Simulation summary

Q: What does hybrid DFT (HSE06) give for zinc tin trioxide in R-3c, no. 167?
A: The calculated energy band gap is 3.15 eV.
Experiment gives ZnSnO3 (R-3) an optical gap of 3.7 eV (at an unstated temperature, by optical absorption).

Task: estimate the DFT (r2SCAN) result for CrRhPd6 in P4/mmm (-3% biaxial strain in the (110) plane) (remark: doubtful).
Answer: relative change in the (110) interplanar spacing 4.134 %

Q: What does hybrid DFT (HSE06) give for SrMg2As2O8 in P-3, no. 147?
A: The calculated min. direct gap is 5.663 eV.

Task: estimate the r2SCAN+rVV10 result for AuSnBi in R-3m, no. 166.
Answer: density of states within about 0.2 eV of the Fermi energy 0.440 states/eV per atom

Q: What does DFT (r2SCAN) give for lanthanum iron oxide in Imma, no. 74 ((001) in-plane biaxial strain of +1.6%)?
A: The longest La bond length in the first coordination shell is 3.188 Å and the relative change in the (001) interplanar spacing is -1.082 %.

Task: estimate the PET-OMAD-S (machine-learned potential) result for In3N2Sb in P31m (+2% uniaxial strain along [0001]).
Answer: E(ε) − E(0) 3.366 meV/atom and uniaxial stress (tension positive) 2.460 GPa

Task: estimate the PET-MAD-S 1.6 (machine-learned potential) result for AuAlS2 in P42/m, no. 84.
Answer: formation energy -0.80 eV per atom

Q: What does r2SCAN+D3(BJ)-ATM give for C12H4I4Te2S4 in P-1 (remark: doubtful)?
A: The directionally averaged hole effective mass (harmonic mean) is 0.744 mₑ.